DFT results

Q: What does HISS give for boron-site carbon (CB) in tetragonal BIn2LaRu2 (space group P4/mmm) (site fraction 1/4)?
A: The density of states within about 0.4 eV of the Fermi level is 0.253 states/eV per atom.

Q: What does DD-RSH-CAM give for wolframite-type magnesium molybdate?
A: The computed widest gap near the Fermi level is 4.927 eV and the computed gap between filled and empty levels is 4.927 eV.
In the lab, MgMoO4 (C2/m) shows an optical gap of 4.97 eV (the energy at which the edge's Urbach tails converge, from 100 to 500 K, by optical absorption, on a single crystal).

Task: estimate the PBEsol result for neutral hydrogen at an interstitial site (H(i)) in monoclinic As2LiO7Sc (space group C2) (33 atoms/cell).
Answer: computed widest gap near the Fermi level 2.009 eV and computed gap between filled and empty levels 0.330 eV

Q: What does HSE06 give for the (11-20) surface of rhombohedral Rb4SeTe (space group R-3m) (8.7 Å thin film)?
A: The electron affinity is 1.75 eV.